Computed values

According to DFT-r2SCAN, the (100) surface of CaIn2O4 (space group Fd-3m) (remark: may be polar) has a surface energy of 1.61 J/m². At the DFT-r2SCAN level, Sr2AuN (space group Cmcm) shows a volume of 23.5 Å³ per atom. When it is measured, the volume is 23.61 Å³/atom (diffraction). According to DFT-r2SCAN, Sr2Pd4P3 (space group I-4m2) has a bulk modulus of 105 GPa. At the r2SCAN+rVV10 level, Cu3SbSe4 (space group I-42m) shows a formation energy of -0.22 eV per atom. Measurements on it find a formation enthalpy of -178.6 kJ/mol (298 K, EMF). According to DFT-r2SCAN, Sr3Rh(CN)3 (space group P63/m) has a lattice thermal conductivity along a at 300 K by the Boltzmann equation in r2SCAN of 1.46 W/(m K), a lattice thermal conductivity along b at 300 K by the Boltzmann equation in r2SCAN of 1.46 W/(m K), a lattice thermal conductivity along c at 300 K by the Boltzmann equation in r2SCAN of 2.49 W/(m K), a free path beyond which half of the heat is carried at 300 K by the Boltzmann equation in r2SCAN of 26.5 nm, a mean lattice thermal conductivity with one isotope of each element at 300 K by the Boltzmann equation in r2SCAN of 1.81 W/(m K) and a share of the heat-carrying phonons' scattering that is by four-phonon collisions at 300 K by the Boltzmann equation in r2SCAN of 27.6 %. At the DFT-r2SCAN level, the (010) surface plane of CIPS (copper indium thiophosphate) (space group Cc) (remark: perhaps lowered by a distortion) shows a surface energy of 0.32 J/m². At the DFT-PBEsol level, Mg2TeSe (space group R3m) (temperature: 300) shows a lattice thermal conductivity along c at 300 K by the Boltzmann equation in PBEsol of 7.32 W/(m K). At the DFT-r2SCAN level, LiSrP (space group P63/mmc) shows a volume of 22.2 Å³ per atom. At the r2SCAN+rVV10 level, InGa2Te3 (space group C2/m) shows a lattice thermal conductivity along a at 300 K by the Boltzmann equation in r2SCAN of 1.60 W/(m K), a lattice thermal conductivity along b at 300 K by the Boltzmann equation in r2SCAN of 7.65 W/(m K), a lattice thermal conductivity along c at 300 K by the Boltzmann equation in r2SCAN of 1.98 W/(m K), a free path beyond which half of the heat is carried at 300 K by the Boltzmann equation in r2SCAN of 48.7 nm, a mean lattice thermal conductivity with one isotope of each element at 300 K by the Boltzmann equation in r2SCAN of 4.02 W/(m K) and a share of the heat-carrying phonons' scattering that is by four-phonon collisions at 300 K by the Boltzmann equation in r2SCAN of 9.3 %. According to anisotropic Eliashberg theory in PBEsol, CaIn7 (space group Fm-3m) has a superconducting temperature by anisotropic Eliashberg theory of 3.3 K. According to r2SCAN+rVV10, BiTeCl (bismuth telluride chloride) (space group P63mc) has a bulk modulus of 23 GPa. Measurements on BiTeCl (P63mc) find a bulk modulus of 29 GPa (hexagonal layered low-pressure phase, high-pressure powder XRD). At the r2SCAN+U level, BaMnV2O8 (space group C2/c) (remark: the magnetic order is undecided) shows a net magnetic moment of 0.25 μB per atom.